Crystal & Space group & System & Method & Remark & Formation energy per atom [eV/atom] & experiment \\
\hline
B6N3SbP2 & P31m & - & PBE & - & 0.16 & - \\
MgBi2O6 & P42/mnm & - & MACE-MPA-0+D3(BJ) (machine-learned potential) & - & -1.50 & - \\
chalcopyrite CdGeAs2 & - & - & PET-OMat-S (machine-learned potential) & - & -0.08 & formation enthalpy = -64.8 kJ/mol \\
WMoTe4 & Cm & - & optB88-vdW & doubtful: it includes the strain energy of another functional's geometry & -0.07 & - \\
ordered PdSi0.5Ge0.5 & P21 & - & PBE & - & -0.37 & - \\
ordered Ge1.5Si1.5N4 & P-6 & - & LDA & - & -0.98 & - \\
CsNiCl3-type CsCdBr3 & - & - & PBE & - & -1.37 & formation enthalpy = -743 kJ/mol (powder, 298.1 K, solution calorimetry) \\
Ga2AlAs2Sb & Pmn21 & - & LDA & doubtful: it includes the strain energy of another functional's geometry & -0.29 & - \\
V2HfSi & Fm-3m & - & PBEsol & doubtful & -0.19 & - \\
TiV2MoO8 & P-1 & - & BLYP & doubtful: it includes the strain energy of another functional's geometry & -2.57 & - \\
ordered Ga0.6Al0.4As & Imm2 & - & LDA & doubtful: it includes the strain energy of another functional's geometry & -0.37 & - \\
ordered Cd0.2Zn0.8Se & I-4m2 & - & PET-OMat-S (machine-learned potential) & - & -0.69 & - \\
BaN2 & C2/c & - & optB88-vdW & - & -0.98 & formation enthalpy = -41 kcal/mol (298 K) \\
LaAlO3 & I4/mcm & - & SevenNet-0 (machine-learned potential) & - & -3.34 & LaAlO3 (perovskite, R-3c): formation enthalpy = -1801.6 kJ/mol (298 K) \\
BiInO3 & Pnma & - & PBEsol & doubtful: it includes the strain energy of another functional's geometry & -1.41 & - \\
ZrSnSe4 & P2/m & free-standing 2D crystal, thickness 1 layer & LDA & doubtful: it includes the strain energy of another functional's geometry & -0.72 & - \\
GeBi2Te4 & R-3m & - & rev-vdW-DF2 & - & -0.19 & formation enthalpy = -149.8 kJ/mol (powder, 298 K, EMF of concentration cells) \\
BaAl4 & I4/mmm & - & SevenNet-0 (machine-learned potential) & - & -0.26 & formation enthalpy = -28 kcal/mol (298 K) \\
Cs4BiNbBr12 & R-3m & - & LDA & doubtful: it includes the strain energy of another functional's geometry & -1.55 & - \\
CoAgSb2 & P-3m1 & - & LDA & - & -0.09 & - \\
ordered Hf0.5Zr0.5O2 & P21/m & - & LDA & doubtful: it includes the strain energy of another functional's geometry & -3.93 & - \\
TaNb3V2N6 & P3m1 & - & LDA & doubtful: it includes the strain energy of another functional's geometry & -1.51 & - \\
Si3Ge2Sn & P3m1 & - & PBEsol & - & 0.09 & - \\
A15 Nb3Ga & - & - & RPBE & doubtful: it includes the strain energy of another functional's geometry & -0.16 & - \\